First-principles data

## Ni8GeSi7 [R3, rhombohedral]
MACE-MPA-0 (machine-learned potential) results
volume per atom: 11.4 Å3/atom

## Nb2O4Se [C2/m, monoclinic], at 6 gigapascals
GGA-PBEsol results
volume per atom: 20.2 Å3/atom

## PbRuO4 [Cmmm]
GGA-PBE results
volume per atom: 13.0 Å3/atom

## W4S7Se [Pm, monoclinic], -0.8% (001) biaxial strain
GFN1-xTB (tight binding) results
volume per atom: 17.0 Å3/atom

## Sr2MnO3 [Immm]
SevenNet-0 (machine-learned potential) results
volume per atom: 15.7 Å3/atom

## Hg5Se2Te3 [C2, monoclinic], +1.5% (001) biaxial strain
Stillinger-Weber (force field) results
volume per atom: 31.8 Å3/atom

## cubic CaTiO3 [Pm-3m], started as Pm-3m
GGA-PBE results
volume per atom: 11.7 Å3/atom
measured: CaTiO3 (Pnma): volume = 11.17 Å³/atom (diffraction)

## SiGe [P3m1], at 4 GPa
GGA-PBE results
volume per atom: 21.1 Å3/atom

## CSi3 [P3m1, trigonal], -0.5% (0001) biaxial strain
Tersoff (force field) results
volume per atom: 14.3 Å3/atom

## Hf3SnO8 [P-4m2]
GGA-PBEsol results
volume per atom: 11.0 Å3/atom

## Ba2CaReS6 [I4/m, tetragonal], uniaxial [001] strain of -1%
GGA-PBEsol results
volume per atom: 23.8 Å3/atom

## Mo2S3Se [Pmm2, orthorhombic], +2.4% (010) biaxial strain
GFN1-xTB (tight binding) results
remark: doubtful: it relaxed to a cell whose proportions differ from the given one's by over 8%
volume per atom: 19.2 Å3/atom

## TiVGa5 [Pmc21, orthorhombic], +2% (010) biaxial strain
r2SCAN meta-GGA results
volume per atom: 16.2 Å3/atom

## Fe7Pd [Cmmm, orthorhombic]
CHGNet 0.3.0 (machine-learned potential) results
volume per atom: 12.3 Å3/atom

## Sn2CGe [R3m, rhombohedral]
PET-MAD-S 1.6 (machine-learned potential) results
volume per atom: 21.9 Å3/atom

## Al2B3N5 [Cm], -4.5% biaxial strain in the (001) plane
PET-OMat-S (machine-learned potential) results
volume per atom: 8.2 Å3/atom

## CaMgAsI [Pmm2]
PET-OMat-S+D3(BJ) (machine-learned potential) results
volume per atom: 35.5 Å3/atom

## CuInSb [I4mm, tetragonal]
rev-vdW-DF2 results
volume per atom: 21.8 Å3/atom

## AlBP2 [P1, triclinic], Cm configuration
PBE+D3 results
volume per atom: 15.8 Å3/atom

## Co5Cu [P-62m]
PET-OMat-S (machine-learned potential) results
volume per atom: 11.0 Å3/atom

## Ba3Hf3Al2P2 [P-4m2, tetragonal]
SevenNet-l3i5 (machine-learned potential) results
remark: doubtful: it relaxed to a cell whose proportions differ from the given one's by over 8%
volume per atom: 36.8 Å3/atom

## TiCrAlC [P3m1, trigonal]
SevenNet-l3i5 (machine-learned potential) results
volume per atom: 12.5 Å3/atom

## GeSc2Se2Te2 [I-4m2, tetragonal]
GGA-PBEsol results
volume per atom: 25.6 Å3/atom

## Al3As2Sb [I-4m2, tetragonal]
GGA-PBE results
volume per atom: 25.7 Å3/atom

## CrMnB8 [C2/m], +1% biaxial strain in the (001) plane
GGA-PBEsol results
volume per atom: 7.4 Å3/atom

## Ga3Al5N8 [Cm, monoclinic], -1% (001) biaxial strain
MACE-MPA-0 (machine-learned potential) results
volume per atom: 10.9 Å3/atom

## Ti8CN7 [Cmmm, orthorhombic]
r2SCAN meta-GGA results
volume per atom: 9.6 Å3/atom

## KYS2 [R-3m, rhombohedral]
r2SCAN meta-GGA results
volume per atom: 25.9 Å3/atom
measured: volume = 25.54 Å³/atom (293 K, diffraction)

## MgPtZn [Imma]
SevenNet-l3i5 (machine-learned potential) results
volume per atom: 16.6 Å3/atom

## Cd6SeTe5 [Cm, monoclinic]
GGA-PBEsol results
volume per atom: 33.2 Å3/atom

## BaAl2ZrO6 [R32, rhombohedral]
rigid-ion Morse (force field) results
volume per atom: 10.9 Å3/atom

## WMoSe2Te2 [P-6m2, hexagonal]
rVV10 results
volume per atom: 23.9 Å3/atom